SnAu2 in I4/mmm, no. 139 was studied in TASK, where its density of states within about 0.2 eV of the Fermi level equals 0.265 states/eV per atom and its mean Fermi velocity equals 11.74 10⁵ m/s.
A (100)-oriented surface of Pt2BaAs2 in I4/mmm, no. 139 (6.7 Å slab) was studied in r2SCAN, where its work function equals 3.84 eV.
Sc2RuBi in P4/mmm was studied in r2SCAN, where its formation energy equals -0.60 eV per atom.
Rh2Cr2C in R-3m, no. 166 was studied in PBEsol, where its theoretical band gap equals 0.00 eV.
Within r2SCAN-L, Pt-site Al in L1₂-ordered AgPt3 (site fraction 1/24) (remark: doubtful: it includes the strain energy of another functional's geometry) is found to have a substitution energy of -1.84 eV.
A (001) thin film of iron(II) fluoride (FeF2) (~10 Å thick, outermost F replaced by H) was studied in HSE06, where its largest spin moment on one atom equals 3.678 μB.
Co4Ir8MoTa3 in Cm, no. 8 was studied in r2SCAN+rVV10 (remark: doubtful: it includes the strain energy of another functional's geometry), where its energy of mixing from TaIr2Co and MoIr2Co in the Ama2 structure equals -5.561 meV/atom.
Within CAM-B3LYP, neutral H at an interstitial site in barium bromide (BaBr2) in P31m, no. 157 (cell size N_atoms = 27) is found to have a theoretical widest gap near the Fermi level of 5.550 eV, a theoretical gap between filled and empty levels of 5.550 eV, a net spin moment of the cell of 1 μB and a largest spin moment on one atom of 0.264 μB.
Within HISS, a (100)-oriented surface of tin monosulfide (SnS) in P4/nmm, no. 129 (10.4 Å slab) is found to have a theoretical smallest direct gap of 1.147 eV. Experiment gives bulk SnS (alpha-SnS, orthorhombic Pnma) a smallest direct gap of 1.3 eV (single crystal, 300 K, spectroscopic ellipsometry).
Within r2SCAN+rVV10, Li substituting for Si in NbPdSi in Pnma (12.5% Li) is found to have a density of states within about 0.4 eV of the Fermi level of 0.503 states/eV per atom.
Within LDA, Sn14SiC in I-42m, no. 121 (remark: doubtful: it includes the strain energy of another functional's geometry) is found to have a formation energy of 0.24 eV per atom.
Within HSE06, RhCaSb2 in R3m, no. 160 is found to have a density of states within about 0.2 eV of the Fermi level of 0.301 states/eV per atom and a mean Fermi velocity of 6.624 10⁵ m/s.
A (110)-oriented surface of CuFeHf2 in Fm-3m, no. 225 (8.9 Å slab) was studied in r2SCAN+rVV10 (remark: doubtful: it includes the strain energy of another functional's geometry), where its surface energy equals 2.23 J/m².
Within PBEsol, Te substituting for I in BiSeI in Pnma (1 in 8) is found to have a net spin moment of the cell of 0.998 μB and a largest spin moment on one atom of 0.336 μB.
The (11-20) surface of SmCuSi in P63/mmc (4.1 Å film) was studied in LDA+U, where its work function equals 3.89 eV.
Within r2SCAN, O substituting for S (next to 1 Cd and 3 Mo) in Mo6CdS8 in R-3 (1 in 16) is found to have a substitution energy of -0.88 eV.
Within GFN1-xTB (tight binding), Be substituting for Si (site 4 of 8) in 24R-SiC in R3m (3.12% Be) is found to have a theoretical widest gap near the Fermi level of 1.815 eV and a theoretical gap between filled and empty levels of 0.000 eV. When undoped SiC (24R, R3m) is measured, the band gap is 2.73 eV.
Within EAM (force field), a (101)-oriented surface of Cu3Ag7 in P4/mmm, no. 123 (8.4 Å slab) is found to have a surface energy of 1.12 J/m².
RuRhCoAl in P3m1 was studied in PBEsol, where its bulk modulus equals 228 GPa.
Within BLYP, In2Mg2Ca3 in Immm, no. 71 is found to have a density of states within about 0.2 eV of the Fermi level of 0.492 states/eV per atom, a shear modulus (Hill average) of 18.80 GPa, a Young's modulus (Hill average) of 46.28 GPa, a Poisson's ratio (Hill average) of 0.231, a longitudinal speed of sound in a polycrystal of 4.158 km/s and a transverse speed of sound in a polycrystal of 2.460 km/s.
Within LDA, Ni-site Pt (site 2 of 2) in Ni4RuSi10 in C2/m, no. 12 (site fraction 1/12) (remark: doubtful: it includes the strain energy of another functional's geometry) is found to have a substitution energy of -0.06 eV.
Pb substituting for Sn in TiSnTaSe6 in P3m1 (1 in 4) was studied in vdW-DF3-opt1, where its density of states within about 0.4 eV of the Fermi level equals 0.406 states/eV per atom.
InPt3Sr2Ge4 in P-4m2, no. 115 was studied in r2SCAN, where its density of states within about 0.4 eV of the Fermi level equals 0.389 states/eV per atom.
Ge substituting for Si in Pd13Si2 in P-1 (1 in 4) was studied in SevenNet-0 (machine-learned potential), where its substitution energy equals 0.55 eV.